HSE06 run on orthorhombic La2PtCu3Al4 (No. 21), Pb dopant on an Al site (Pb_Al) (site 2 of 3), 1 out of 12 finished: density of states within about 0.4 eV of the Fermi level = 0.507 states/eV per atom
PET-OMat-S (machine-learned potential) run on Pt6Cu3NiAl6 (I4mm) finished: volume = 14.4 Å³ per atom
r2SCAN run on (001) monoclinic Rh2Ga5 surface (No. 15), t_film = 10.7 Å finished: density of states within about 0.2 eV of the Fermi level = 0.279 states/eV per atom
PET-MAD-S 1.6 (machine-learned potential) run on monoclinic ScPdGa4 (No. 11), neutral Pd monovacancy (V_Pd), 24 atoms per supercell, pure elements as reference finished: formation energy = 1.63 eV
SCAN run on Na2TaNbO6 (R3) finished: energy of mixing from NaTaO3 and NaNbO3 in the R3c structure = 1.204 meV/atom
r2SCAN+D3(BJ) run on (10-11) rhombohedral MgHfO3 surface (No. 148), t_film = 8.7 Å finished: ionization energy = 6.57 eV
optPBE-vdW run on hexagonal close-packed Al finished: density of states within about 0.4 eV of the Fermi level = 0.435 states/eV per atom
r2SCAN run on CoPt6Ni5 (P4/mmm), neutral Co vacancy, 48-atom cell (remark: doubtful) finished: net spin moment of the cell = 33.61 μB
r2SCAN+rVV10 run on (110) tetragonal Cr5Al surface (No. 123), t_film = 8.1 Å (remark: doubtful) finished: density of states within about 0.2 eV of the Fermi level = 0.786 states/eV per atom, spin polarisation near the Fermi level = 5.19 %, largest spin moment on one atom = 3.395 μB
r2SCAN+D3(BJ)-ATM+SOC run on (001) orthorhombic Mg3WN3 surface (No. 63), t_film = 11.1 Å finished: density of states within about 0.2 eV of the Fermi level = 0.184 states/eV per atom
LDA run on (010) monoclinic CdHg2Se3 surface (No. 9), t_film = 13.0 Å (remark: doubtful: it includes the strain energy of another functional's geometry) finished: surface energy = 0.43 J/m²
HSE06 run on Mg2CdZnSe4 (I-42m), (100) surface, 5.9 Å film finished: theoretical smallest direct gap = 1.723 eV
HSE06 run on orthorhombic Ba2YCu4O8 (No. 65), Co dopant on a Cu site (Co_Cu) (site 1 of 2), 25% Co doping (remark: doubtful) finished: net spin moment of the cell = 2.276 μB, largest spin moment on one atom = 2.163 μB
HSE06 run on CaCu8As4 (I4/m), neutral Cu interstitial, 26-atom cell, from the pure elements (remark: doubtful: it includes the strain energy of another functional's geometry) finished: formation energy = 0.76 eV
rigid-ion Morse (force field) run on rhombohedral Fe2O3 (No. 167) finished: volume = 9.5 Å³ per atom; vs measured: Fe2O3 (C2/c): volume = 10.07 Å³/atom (293 K, diffraction)
PBEsol run on orthorhombic CaYCuSTe2 (No. 63), Sr dopant on a Ca site (Sr_Ca), 1 out of 6 finished: substitution energy = -0.30 eV
HSE06 run on cubic Mo3Cu (No. 223) finished: density of states within about 0.4 eV of the Fermi level = 0.643 states/eV per atom
r2SCAN run on (010) orthorhombic Y6PdCu5 surface (No. 65), t_film = 7.3 Å finished: mean distance to the nearest neighbour = 2.913 Å, distance between the film's outermost nuclei = 4.921 Å, shortest distance between two atoms = 2.805 Å
HSE06 run on AgAlO2, (100) thin film, ca. 11 Å thick, outermost silver exchanged for gold finished: ionization energy = 6.81 eV
HISS run on orthorhombic Pd4Au (No. 71) finished: density of states within about 0.4 eV of the Fermi level = 0.978 states/eV per atom
r2SCAN run on inverse Heusler Fe2CoSi (F-43m), (110) surface, 7.8 Å film finished: work function = 4.78 eV
PBEsol run on Sn2S3Te, neutral S monovacancy (V_S) (site 1 of 2) in a sheet, 36 atoms per supercell, pure elements as reference finished: formation energy = 1.35 eV
HSE06 run on (110) tetragonal ZrAg4 surface (No. 87), t_film = 4.6 Å finished: theoretical band gap = 0.00 eV
LDA run on (10-11) AlB2-type VB2 surface (No. 191), t_film = 15.6 Å finished: work function = 5.03 eV; vs measured: VB2 (P6/mmm): work function = 4.03 eV (298 K)
BEEF-vdW run on tetragonal CrCuAl (No. 129), Ga dopant on an Al site (Ga_Al), 1 out of 8 finished: density of states within about 0.4 eV of the Fermi level = 0.479 states/eV per atom
LDA run on (0001) hexagonal Ca3Mg4 surface (No. 176), t_film = 13.6 Å finished: density of states within about 0.2 eV of the Fermi level = 0.886 states/eV per atom
r2SCAN run on PtCu2Al (P4/mmm), neutral Al-on-Pt antisite, 32-atom cell, from the pure elements finished: formation energy = 1.53 eV
r2SCAN run on cubic CoV (No. 221), Mn dopant on a Co site (Mn_Co), 1 out of 16 (remark: doubtful) finished: density of states within about 0.4 eV of the Fermi level = 0.686 states/eV per atom, spin polarisation near the Fermi level = 70.74 %, net spin moment of the cell = 29.37 μB, largest spin moment on one atom = 1.554 μB
HSE06 run on (110) tetragonal Ir2AuZn3 surface (No. 123), t_film = 6.5 Å finished: density of states within about 0.2 eV of the Fermi level = 0.326 states/eV per atom
r2SCAN run on Pd2In3 (P-3m1), (11-20) surface, 6.8 Å film finished: surface energy = 0.92 J/m²
r2SCAN run on orthorhombic Zr3Ti3Ta2N2 (No. 69) finished: mean distance from Zr to its 2 nearest neighbours = 2.271 Å
r2SCAN run on triclinic Zn6S3SeTe2 (No. 1), Cl dopant on a S site (Cl_S) (site 1 of 3), 1 out of 6 finished: lattice constant a = 4.094 Å, lattice constant b = 7.035 Å, lattice constant c = 10.64 Å, mean distance from the doped site to its 4 nearest neighbours = 2.659 Å, change in volume per atom = 2.863 %